First-principles data

vdW-DF3-opt1 predicts that neutral V_Bi in triclinic BiInTe3 (P-1) (30-atom cell, from the pure elements) (remark: doubtful: it includes the strain energy of another functional's geometry) has an E_form of 1.13 eV.
DFT-r2SCAN gives the (110) face of tetrataenite (FeNi) (10.5 Å film) (remark: doubtful) a spin polarization P close to the Fermi level of -67.83 %.
SevenNet-0 (machine-learned potential) predicts that monoclinic Cd2HgZn2S5 (Cm) (remark: without LO-TO splitting) has a highest optical phonon frequency at Γ of 284 cm^-1.
DFT (LDA) predicts that rhombohedral Ge2BiGaTe5 (R3m) has a compression modulus of 40 GPa.
r2SCAN-L gives the (100) monoclinic AuAg4In surface (C2/m) (17.3 Å film) a DOS within ~0.2 eV of E_F of 0.292 states/eV per atom.
DFT-PBEsol gives Au_Zn in monoclinic ZnN6 (C2) (25% Au) (remark: doubtful: the cell isn't fully relaxed) a net magnetic moment of the simulation cell (spin only) of 0.996 Bohr magnetons and a highest spin moment of any atom of 0.323 Bohr magnetons.
MACE-MPA-0 (machine-learned potential) predicts that Co_Nb in A15 Nb3Ir (1 in 24) has a substitutional energy of 1.00 eV.
PBEsol+SOC predicts that MnNi2Al3 (P4/mmm) has a net magnetization of 0.33 μB/atom.
DFT (LDA) gives Y substituting for Ca in Ca2CuO3 (Immm) (10% Y) a DOS within ~0.4 eV of E_F of 0.168 states/eV per atom.
rVV10 predicts that a sheet of InGa3Se4 (P2/m) (1 layer) has an orientationally averaged effective hole mass (harmonic average) of 3.300 m₀.
DFT-r2SCAN gives the (001) surface of Ca4IrZn (C2/c) (8.2 Å film) a DOS within ~0.2 eV of E_F of 0.825 states/eV per atom.
PET-OMat-S (machine-learned potential) gives orthorhombic IrGeP (Pmn21) a polycrystalline shear modulus in the Voigt-Reuss-Hill approximation of 100.3 GPa, an E_VRH of 249.3 GPa, a ν_VRH of 0.243, a longitudinal wave velocity of the polycrystalline aggregate of 5.413 km/s, a transverse acoustic velocity v_T in polycrystalline form of 3.155 km/s and a θ_D^el of 411.4 K.
r2SCAN+D3(BJ) predicts that monoclinic Sb2SeTe2 (C2/m) has an atomic volume of 31.0 Å3/atom. Experiment gives Sb2SeTe2 (R-3m) a volume of 30.32 Å³/atom (302 K, diffraction).
MS2 predicts that the (10-10) surface of NiAs-type MgSe (P63/mmc) (10.0 Å film) has a computed lowest direct band-gap energy E_dir of 2.680 eV. Measurements on bulk MgSe (zinc blende, F-43m) find a band gap of 4.05 eV (300 K).
DFT-HSE06 predicts that triclinic InSO3H (P-1) has a computed VBM–CBM gap of 3.16 eV.
PET-OMAD-S (machine-learned potential) gives a sheet of rhombohedral RhSb3S8 (R-3m) (1 layer) (remark: doubtful: it includes the strain energy of another functional's geometry) a ΔE_f of -0.27 eV atom⁻¹.